Simulation summary

When RbLiSnCl6 (space group P312) (-0.8% biaxial strain in the (0001) plane) is calculated with PET-OMat-S+D3(BJ) (machine-learned potential), the volume is 29.1 Å³/atom.
When MgHg₄STe₄ (space group Imm2) is calculated with N12, the volume is 32.5 Å³/atom.
When MgZn₄SeTe₄ (space group Imm2) (ε_[001] = +1.2%, uniaxial) is calculated with GGA-PBEsol, the volume is 27.8 Å³/atom.
When Mg₃SSe₂ (space group Immm) is calculated with PET-OMAD-S (machine-learned potential), the volume is 19.3 Å³/atom.
We ran PET-OMat-S (machine-learned potential) on SrFe2PAs (space group I4mm) and found that its volume is 17.4 Å³/atom.
When KNaMgSiS4 (space group I222) is calculated with r²SCAN, the volume is 22.0 Å³/atom.
We ran GGA-PBEsol on InGa₅As₆ (space group P3m1) and found that its volume is 23.6 Å³/atom.
When La₂W₄Pb₃SiC₂ (space group I4mm) is calculated with GGA-PBEsol, the volume is 19.2 Å³/atom.
When Ti₄AlGeN₂ (space group P6̄m2) is calculated with r2SCAN+D3(BJ)-ATM, the volume is 12.8 Å³/atom.
We ran GGA-PBEsol on RbPtO₆I (space group P312) (+1.6% biaxial strain parallel to (112̄0)) and found that its volume is 16.9 Å³/atom.
When BaPtSeO₆ (space group P312) is calculated with PET-OMat-S (machine-learned potential), the volume is 15.0 Å³/atom.
When HfZrTiTe6 (space group P3m1) is calculated with rVV10, the volume is 30.2 Å³/atom.
We ran HSE12 on Ta4CuIrAl4 (space group Amm2) and found that its volume is 15.6 Å³/atom.
We ran rVV10 on SO₂ (space group C2/c) and found that its volume is 14.0 Å³/atom. In experiments on SO2 (Aea2), the volume is 18.45 Å³/atom (143 K, diffraction).
We ran GGA-PBEsol on CsNa2BiBr6 (space group R3) (-1.2% biaxial strain in the (0001) plane) and found that its volume is 34.3 Å³/atom.
We ran HSE on LaYRu₂Co₂B₄ (space group C222) and found that its volume is 13.9 Å³/atom.
We ran BEEF-vdW on Hf2Nb2C3N (space group Pmmm) and found that its volume is 11.8 Å³/atom.
When BaPt₂Zn₂ (space group I4/mmm) is calculated with GGA-PBEsol, the volume is 20.3 Å³/atom.
When LaCr2SiGeC (space group P4mm) is calculated with r²SCAN, the volume is 15.4 Å³/atom.
When GaAl₆P₄As₃ (space group R3m) (+2% biaxial strain parallel to (112̄0)) is calculated with PET-OMat-S (machine-learned potential), the volume is 22.6 Å³/atom.
We ran SevenNet-0 (machine-learned potential) on Nb₄Ni₄SiGe₃ (space group I4mm) (ε_[110] = +0.75%, uniaxial) and found that its volume is 14.4 Å³/atom.
When Hf₄AsPTe₄ (space group C2/m) is calculated with r2SCAN+D3(BJ), the volume is 25.2 Å³/atom.
When ZnPd₂In (space group Fm3̄m) is calculated with GGA-PBEsol, the volume is 15.5 Å³/atom.
We ran HISS on Y₂ZnIn (space group P4/mmm) (ε_[001] = -2.4%, uniaxial) and found that its volume is 24.4 Å³/atom.